DFT results

With MACE-MPA-0 (machine-learned potential), we obtain for Hf2TaC2N (space group P3m1) an average volume per atom of 12 Å³/atom. With PET-OMAD-S (machine-learned potential), we obtain for Ba12Al2Zn (space group #87) an average volume per atom of 48 Å³/atom. Calculations on HoTl3 (space group Pm-3m) with PBEsol yield an average volume per atom of 26 Å³/atom. As measured, it has a volume of 25.40 Å³/atom (diffraction). With MS2, we obtain for ScPdSn (space group #189) an average volume per atom of 19 Å³/atom.